DFT results

Mg5CdO6 (C2/m) (+1.5% biaxial strain in the (001) plane) was studied in PBE (remark: doubtful), where its directionally averaged hole effective mass (harmonic mean) equals 1.288 m₀.

Pb2ZnSeTe2 (P3m1) (at 3 GPa) was studied in r²SCAN, where its lattice parameter a equals 4.257 angstrom, its lattice constant c equals 10.69 angstrom, its crystal density equals 8.058 g/cm³, its average nearest-neighbour interatomic distance equals 2.913 angstrom, its smallest first-neighbour distance of lead equals 2.940 angstrom and its maximum first-shell bond length around lead equals 3.319 angstrom.

Experimentally, unstrained LiTaO3 (R3c) has a volume of 10.56 Å³/atom (diffraction). lithium metatantalate (LiTaO3) (Cmcm) (-3% biaxial strain in the (100) plane) was studied in PBEsol, where its volume per atom equals 13.5 Å³/atom.

As measured, NiMnSb (F-43m) has a saturation moment per atom of 1.4 μB (ground state). Within PBEsol, NiMnSb (I-4m2) (remark: not the ground state) is found to have a magnetic moment per atom of 0.00 μ_B/atom.

Ni4 Pt1 Zn5 (C2/m) (-3% uniaxial strain along [100]) was studied in PBEsol (remark: doubtful), where its electronic density of states at the Fermi level N(E_F) equals 0.259 states/eV per atom.

Within LDA, Al3 Ir1 Ni1 Rh1 (P3m1) is found to have a volume per atom of 12.6 Å³/atom.

Within LDA, Hf3 O8 (Cmmm) is found to have a volume per atom of 13.1 Å³/atom.

In experiments on InF3 (R-3c) at ambient pressure, the band gap is 8.2 eV. indium(III) fluoride (InF3) (R-3c) (at 8 GPa) was studied in r²SCAN, where its calculated E_g (direct) equals 5.149 eV.

alpha-Zr (P63/mmc) (-3% biaxial strain in the (10-10) plane) was studied in PBE (remark: without LO-TO splitting), where its highest-frequency Γ mode without LO–TO splitting equals 169 cm^-1.

Within MACE-MPA-0+D3(BJ) (machine-learned potential), ZnSiO3 (R3m) is found to have an elastic constant C44 of 31.24 GPa and a Poisson's ratio (Voigt–Reuss–Hill average) of 0.283.

Within PBEsol, Pb2 S1 Se2 Sn1 (Immm) is found to have a bulk elastic modulus of 56 GPa.

LuIn3 (Pm-3m) was studied in r²SCAN, where its DOS within ~0.2 eV of E_F equals 0.414 states/eV per atom.